Q: What does DFT-PBE give for ordered YGa0.5In0.5N2 in I-4m2, tetragonal (remark: without LO-TO splitting)?
A: The maximum zone-center phonon frequency (no LO-TO splitting) is 574 cm^-1.

Q: What does PET-OMat-S (machine-learned potential) give for HfMoN2 in P-6, hexagonal (remark: without LO-TO splitting)?
A: The maximum zone-center phonon frequency (no LO-TO splitting) is 672 cm^-1.

Q: What does MACE-MPA-0 (machine-learned potential) give for MnCoB2 in P21/m, monoclinic (remark: without LO-TO splitting)?
A: The maximum zone-center phonon frequency (no LO-TO splitting) is 772 cm^-1.

Task: estimate the MACE-MPA-0 (machine-learned potential) result for Sc2Pt8GaSb in R3m (remark: without LO-TO splitting).
Answer: maximum zone-center phonon frequency (no LO-TO splitting) 243 cm^-1

Q: What does SevenNet-0 (machine-learned potential) give for ordered GaP0.5As0.25Sb0.25 in P-42m, tetragonal (remark: without LO-TO splitting)?
A: The maximum zone-center phonon frequency (no LO-TO splitting) is 309 cm^-1.

Q: What does DFT-PBEsol give for wurtzite ZnSe in P63mc (+0.75% biaxial strain in the (0001) plane) (remark: without LO-TO splitting)?
A: The maximum zone-center phonon frequency (no LO-TO splitting) is 213 cm^-1.
As measured, unstrained ZnSe (zinc blende, F-43m) has a highest zone-centre phonon of 205 cm⁻¹ (powder, 300 K, Raman scattering).

Q: What does DFT-PBEsol give for ScBiAl2O6 in P-3m1, trigonal (remark: without LO-TO splitting)?
A: The maximum zone-center phonon frequency (no LO-TO splitting) is 799 cm^-1.

Q: What does Tersoff (force field) give for SiGe3 in P-6m2 (+2% uniaxial strain along [1-100]) (remark: without LO-TO splitting)?
A: The maximum zone-center phonon frequency (no LO-TO splitting) is 495 cm^-1.

Task: estimate the PET-MAD-S 1.6 (machine-learned potential) result for HgZnSTe in R3m (at 8 GPa) (remark: without LO-TO splitting).
Answer: maximum zone-center phonon frequency (no LO-TO splitting) 340 cm^-1

Task: estimate the DFT-PBE result for gallium phosphide (GaP) (on the lattice of GaAs) (remark: without LO-TO splitting).
Answer: maximum zone-center phonon frequency (no LO-TO splitting) 294 cm^-1
Experimentally, unstrained GaP (F-43m) has a highest zone-centre phonon of 364.2 cm⁻¹ (far-infrared ellipsometry).

Task: estimate the MACE-MPA-0 (machine-learned potential) result for Sr2SnTiO6 in I4/m, tetragonal (remark: without LO-TO splitting).
Answer: maximum zone-center phonon frequency (no LO-TO splitting) 743 cm^-1

Task: estimate the r²SCAN+D3(BJ) result for cubic strontium fluoride in Fm-3m, cubic (remark: doubtful; without LO-TO splitting).
Answer: maximum zone-center phonon frequency (no LO-TO splitting) 301 cm^-1
As measured, it has a highest zone-centre phonon of 383 cm⁻¹ (fluorite, 300 K).

Q: What does PET-OMat-S (machine-learned potential) give for MnCo2Pd in P4mm, tetragonal (remark: without LO-TO splitting)?
A: The maximum zone-center phonon frequency (no LO-TO splitting) is 251 cm^-1.

Task: estimate the DFT-PBEsol result for Cd3MgS2Se2 in Cmm2 (remark: without LO-TO splitting).
Answer: maximum zone-center phonon frequency (no LO-TO splitting) 325 cm^-1

Task: estimate the MACE-MPA-0 (machine-learned potential) result for ZrNbN2 in P4/mmm (+2.4% biaxial strain in the (001) plane) (remark: without LO-TO splitting).
Answer: maximum zone-center phonon frequency (no LO-TO splitting) 413 cm^-1

Task: estimate the PET-MAD-S 1.6 (machine-learned potential) result for ordered Sn0.125Ge0.875 in Amm2, orthorhombic (remark: without LO-TO splitting).
Answer: maximum zone-center phonon frequency (no LO-TO splitting) 275 cm^-1
Experiment gives Sn0.125Ge0.875 (alloy, diamond cubic, biaxially strained, Fd-3m) a highest zone-centre phonon of 295 cm⁻¹ (film, 125 K, Raman spectroscopy).

Task: estimate the PET-OMat-S (machine-learned potential) result for Fe2CoNi in P4/mmm, tetragonal (on the lattice of Fe2CoPd) (remark: without LO-TO splitting).
Answer: maximum zone-center phonon frequency (no LO-TO splitting) 228 cm^-1

Q: What does DFT-PBEsol give for AuZn3 in Pm-3m, cubic (remark: without LO-TO splitting)?
A: The maximum zone-center phonon frequency (no LO-TO splitting) is 181 cm^-1.

Task: estimate the PET-OMat-S (machine-learned potential) result for a freestanding sheet of BiSbS3 (remark: without LO-TO splitting).
Answer: maximum zone-center phonon frequency (no LO-TO splitting) 266 cm^-1

Q: What does PET-OMAD-S (machine-learned potential) give for Al6PAs5 in P3m1, trigonal (remark: without LO-TO splitting)?
A: The maximum zone-center phonon frequency (no LO-TO splitting) is 434 cm^-1.

Q: What does SevenNet-l3i5 (machine-learned potential) give for InAu2N in P4/mmm (remark: doubtful: it relaxed to a cell whose proportions differ from the given one's by over 8%; without LO-TO splitting)?
A: The maximum zone-center phonon frequency (no LO-TO splitting) is 482 cm^-1.

Task: estimate the PET-OMat-S (machine-learned potential) result for Na2H2PCl in Pm, monoclinic (remark: without LO-TO splitting).
Answer: maximum zone-center phonon frequency (no LO-TO splitting) 2169 cm^-1

Task: estimate the DFT-PBEsol result for ordered Sc0.75Al0.25N in P4/mmm, tetragonal (+2.4% uniaxial strain along [110]) (remark: without LO-TO splitting).
Answer: maximum zone-center phonon frequency (no LO-TO splitting) 750 cm^-1

Q: What does r²SCAN+D3(BJ) give for MgHgBi in F-43m, cubic (remark: without LO-TO splitting)?
A: The maximum zone-center phonon frequency (no LO-TO splitting) is 129 cm^-1.